{"formula": "Pt3CuAl8", "sg": "I4/mmm", "xc": "r2SCAN", "formation energy from the elements [eV per atom]": -0.78}
{"formula": "ScI3Cl2", "sg": "C2/c", "xc": "r2SCAN+rVV10", "formation energy from the elements [eV per atom]": -1.39}
{"formula": "ThPd2", "sg": "I4/mmm", "xc": "PBE", "formation energy from the elements [eV per atom]": -0.89}
{"formula": "MgPt4In4", "sg": "R-3m", "xc": "r2SCAN", "formation energy from the elements [eV per atom]": -0.63}
{"formula": "Sn(NH2)I", "sg": "Immm", "xc": "optB86b-vdW", "formation energy from the elements [eV per atom]": -0.33}
{"formula": "Y2O3", "sg": "R-3c", "observed": "Y2O3 (Ia-3): formation enthalpy = -1905.3 kJ/mol (298 K)", "xc": "r2SCAN", "formation energy from the elements [eV per atom]": -3.82}
{"formula": "LiCaN", "sg": "Pnma", "observed": "formation enthalpy = -217 kJ/mol (powder, high-temperature oxide melt drop solution calorimetry)", "xc": "HSE06", "formation energy from the elements [eV per atom]": -0.63}
{"formula": "Ba3WO3N2", "sg": "I4cm", "xc": "r2SCAN+rVV10", "formation energy from the elements [eV per atom]": -2.22}
{"formula": "CaSn2", "sg": "Imma", "xc": "r2SCAN", "formation energy from the elements [eV per atom]": -0.45}
{"formula": "ScF3", "sg": "Pnma", "observed": "ScF3 (Pm-3m): formation enthalpy = -1629.2 kJ/mol (298 K)", "xc": "PBEsol", "formation energy from the elements [eV per atom]": -3.91}
{"formula": "Pb2AuI7", "sg": "P-1", "xc": "r2SCAN+rVV10", "formation energy from the elements [eV per atom]": -0.46}
{"formula": "ZnAs2", "sg": "I4122", "observed": "ZnAs2 (P21/c): formation enthalpy = -73.61 kJ/mol (emf of a molten-salt cell)", "xc": "r2SCAN", "formation energy from the elements [eV per atom]": -0.14}